First-principles data

PdPtFe$_4$ (space group #216), FM configuration; DFT-PBEsol; lattice constant a: 6.653 Å; density: 11.84 g/cm³; mean distance to the nearest neighbour: 2.485 Å
BiCu$_2$SrF$_8$ (space group #2); DFT-r2SCAN; lattice constant a: 4.049 Å; lattice constant b: 5.394 Å; lattice constant c: 8.037 Å; density: 5.562 g/cm³; mean distance to the nearest neighbour: 2.057 Å
SnPd$_5$Re (space group #123); DFT-r2SCAN (remark: doubtful: the cells may be in different spin or electronic states, so their differences needn't come from the stated change); lattice constant a: 3.889 Å
SnTe$_3$ (space group #129), initialized in the P4/nmm phase; r2SCAN+rVV10; lattice constant a: 4.407 Å; lattice constant c: 13.03 Å; density: 6.582 g/cm³; mean distance to the nearest neighbour: 3.083 Å; shortest distance from Sn to another atom: 3.049 Å
BiFeO$_4$ (space group #109); DFT-r2SCAN; lattice constant a: 6.873 Å; lattice constant c: 6.254 Å; density: 7.394 g/cm³; mean distance to the nearest neighbour: 1.909 Å
C6H8O5 (space group P2/c), at 2 GPa; HSE06+D3; lattice constant a: 13.09 Å; lattice constant b: 3.423 Å; lattice constant c: 16.48 Å; density: 1.844 g/cm³; mean distance to the nearest neighbour: 1.088 Å; shortest distance from C to its first shell of neighbours: 1.078 Å; vs experiment: C6H8O5 (P2/c): a = 13.487 Å (single crystal, 203 K, single-crystal X-ray diffraction, on the paper's own axes)
FeTmGe$_2$O$_7$ (space group #12); PBE+U; lattice constant a: 10.79 Å; lattice constant b: 8.715 Å; lattice constant c: 6.637 Å; β of the conventional cell: 116.4 °
stannite Cu2ZnSiTe4 (space group I-42m), +1.5% biaxial strain in the (110) plane; DFT-HSE06; lattice constant a: 6.013 Å; lattice constant c: 12.16 Å; density: 5.524 g/cm³; mean distance to the nearest neighbour: 2.582 Å; shortest distance from Te to its first shell of neighbours: 2.550 Å; longest distance from Te to its first shell of neighbours: 2.722 Å; vs experiment: unstrained Cu2ZnSiTe4 (stannite, I-42m): density = 5.77 g/cm³ (300 K, X-ray); unstrained Cu2ZnSiTe4 (tetragonal, I-42m): a = 5.98, c = 11.78 Å
Sn$_2$HfSSe$_5$ (space group #156), +0.75% [1-100] uniaxial strain; HSE06+D3; lattice constant a: 3.785 Å; lattice constant c: 18.91 Å; density: 5.992 g/cm³; mean distance to the nearest neighbour: 2.656 Å; shortest distance from Se to its first shell of neighbours: 2.679 Å; longest distance from Se to its first shell of neighbours: 2.696 Å
Ga$_4$ZnLiCo$_6$ (space group #139); DFT-r2SCAN; lattice constant a: 4.014 Å; lattice constant c: 16.86 Å; density: 8.616 g/cm³; mean distance to the nearest neighbour: 2.425 Å; shortest distance from Li to its first shell of neighbours: 2.460 Å; longest distance from Li to its first shell of neighbours: 2.839 Å
Co$_5$Si (space group #65), FM state; DFT-PBEsol; lattice constant a: 3.459 Å; lattice constant b: 10.38 Å; lattice constant c: 3.433 Å; density: 8.697 g/cm³; mean distance to the nearest neighbour: 2.409 Å
Pt4SeS5Te2 (space group P1); r2SCAN+D3(BJ); lattice constant a: 6.300 Å; lattice constant b: 6.304 Å; lattice constant c: 7.394 Å; density: 8.751 g/cm³; mean distance to the nearest neighbour: 2.450 Å
Zr$_2$SOH$_2$Br$_2$ (space group #6); r2SCAN+D3(BJ); lattice constant a: 5.985 Å; lattice constant b: 3.465 Å; lattice constant c: 6.860 Å; density: 4.754 g/cm³; mean distance to the nearest neighbour: 2.251 Å; β of the conventional cell: 105.5 °
SnNi$_2$Sb (space group #187); DFT-r2SCAN; lattice constant a: 3.937 Å; lattice constant c: 5.066 Å; density: 8.739 g/cm³; mean distance to the nearest neighbour: 2.552 Å; shortest distance from Sb to its first shell of neighbours: 2.595 Å; longest distance from Sb to its first shell of neighbours: 2.595 Å
FeMgLiO$_3$ (space group #44); DFT-r2SCAN; lattice constant a: 2.955 Å; lattice constant b: 4.076 Å; lattice constant c: 8.922 Å; density: 4.176 g/cm³; mean distance to the nearest neighbour: 2.035 Å; shortest distance from O to its first shell of neighbours: 2.023 Å
Sr2CaCoS6 (space group P21/c), no spin; DFT-r2SCAN; lattice constant a: 5.779 Å; lattice constant b: 7.109 Å; lattice constant c: 11.98 Å; density: 3.542 g/cm³; mean distance to the nearest neighbour: 2.474 Å
ordered LaScHf$_{0.5}$Zr$_{0.5}$Pt$_2$ (space group #21); DFT-r2SCAN; lattice constant a: 6.476 Å; lattice constant b: 10.98 Å; lattice constant c: 6.478 Å; density: 10.23 g/cm³; mean distance to the nearest neighbour: 2.837 Å
Na2PtS2 (space group Immm), -1.6% uniaxial strain along [010]; DFT-HSE06; lattice constant a: 3.530 Å; lattice constant b: 6.603 Å; lattice constant c: 8.504 Å; density: 5.113 g/cm³; mean distance to the nearest neighbour: 2.602 Å; shortest distance from Pt to its first shell of neighbours: 2.346 Å
ordered Hf$_{0.25}$Zr$_{0.75}$O$_2$ (space group #1), (001) biaxial strain, ε = +1.5%; DFT-r2SCAN; lattice constant a: 5.135 Å; lattice constant b: 5.161 Å; lattice constant c: 5.218 Å; density: 6.967 g/cm³; mean distance to the nearest neighbour: 2.082 Å; shortest distance from O to its first shell of neighbours: 2.044 Å
Fe$_3$RuTi$_4$ (space group #139), (001) biaxial strain, ε = -2.25%; DFT-r2SCAN; lattice constant a: 4.115 Å; lattice constant c: 24.11 Å; density: 7.484 g/cm³; mean distance to the nearest neighbour: 2.540 Å; shortest distance from Fe to its first shell of neighbours: 2.529 Å; longest distance from Fe to its first shell of neighbours: 2.568 Å
ordered Zn$_{1.5}$Cd$_{0.5}$GaNO$_2$ (space group #1), -0.75% [100] uniaxial strain; DFT-r2SCAN; lattice constant a: 5.281 Å; lattice constant b: 5.651 Å; lattice constant c: 5.707 Å; density: 6.043 g/cm³; mean distance to the nearest neighbour: 1.940 Å; shortest distance from N to its first shell of neighbours: 1.878 Å
ordered MgS$_{0.25}$Se$_{0.5}$Te$_{0.25}$ (space group #21); DFT-r2SCAN; lattice constant a: 5.980 Å; lattice constant b: 18.05 Å; lattice constant c: 11.96 Å; density: 3.203 g/cm³; mean distance to the nearest neighbour: 2.539 Å
Cd4HgZnTe6 (space group P3m1), +1% uniaxial strain along [0001]; DFT-HSE06; lattice constant a: 4.571 Å; lattice constant c: 22.84 Å; density: 5.950 g/cm³; mean distance to the nearest neighbour: 2.799 Å; shortest distance from Te to its first shell of neighbours: 2.684 Å; longest distance from Te to its first shell of neighbours: 2.857 Å
Sn$_2$Hg$_3$Rb$_2$S$_8$ (space group #2); DFT-r2SCAN; lattice constant a: 6.776 Å; lattice constant b: 7.999 Å; lattice constant c: 9.239 Å; density: 4.760 g/cm³; mean distance to the nearest neighbour: 2.538 Å; vs experiment: Sn2Hg3Rb2S8 (monoclinic): density = 4.77 g/cm³ (from X-ray cell)